First-principles data

BLYP gives tetragonal Ta7Pt intermetallic (space group I4/mmm) (under uniaxial strain of -1.5% in the [100] direction, other dimensions fixed) a calculated bandgap energy of 0.0 eV.
RS-DDH predicts that orthorhombic cesium gold cadmium selenide CsAuCdSe2 (space group Cmme) ((001) in-plane biaxial strain of -0.75%) has a calculated bandgap energy of 3.0 eV.
hybrid DFT (HSE06) gives monoclinic magnesium cadmium mercury selenide MgCdHg2Se4 (space group Cm) a calculated bandgap energy of 0.9 eV.
optB88-vdW gives tetragonal lanthanum nickel germanide LaNiGe3 (space group I4mm) a calculated bandgap energy of 0.0 eV.
DFT-PBEsol predicts that cubic Ti3Rh intermetallic (space group Fm-3m) (remark: not the ground state) has a calculated bandgap energy of 0.0 eV.
GW (G0W0@r²SCAN) predicts that orthorhombic CaSnO3 (calcium stannate) (space group Imma) has a calculated bandgap energy of 4.4 eV. Experiment gives CaSnO3 (Pnma) a band gap of 4.6 eV (powder, diffuse reflectance).
LDA+SOC predicts that tetragonal cadmium zinc selenide Cd3ZnSe4 (space group P-4m2) has a calculated bandgap energy of 0.3 eV.
DFT-PBEsol predicts that 4H-Ag (space group P63/mmc) (+2.4% uniaxial strain along [11-20], other dimensions held) has a calculated bandgap energy of 0.0 eV. As measured, unstrained Ag (phase not stated) has a band gap of 0 eV (a metal, no gap).
HISS gives tetragonal AuMgCu2 intermetallic (space group P4/mmm) (in the unit cell of AuAgCu2) a calculated bandgap energy of 0.0 eV.
hybrid DFT (HSE06) gives orthorhombic BeZn4SeTe4 (space group Imm2) a calculated bandgap energy of 2.4 eV.
hybrid DFT (HSE06) predicts that hexagonal WTiRh6 intermetallic (space group P-6m2) has a calculated bandgap energy of 0.0 eV.
HISS predicts that orthorhombic V5Ni intermetallic (space group Cmmm) (at a pressure of 1.5 GPa) has a calculated bandgap energy of 0.0 eV.
hybrid DFT (HSE06) predicts that ScOBr (space group P4/nmm) has a calculated bandgap energy of 4.8 eV.
HISS predicts that trigonal GaBNSb (space group P3m1) ((0001) in-plane biaxial strain of +1.2%) has a calculated bandgap energy of 0.0 eV.
HISS predicts that trigonal Sn3Ge2Si3 (space group P3m1) (at a pressure of 0.5 GPa) has a calculated bandgap energy of 0.0 eV.
hybrid DFT (HSE06) gives orthorhombic Zr4Nb4Al3Ga intermetallic (space group Amm2) a calculated bandgap energy of 0.0 eV.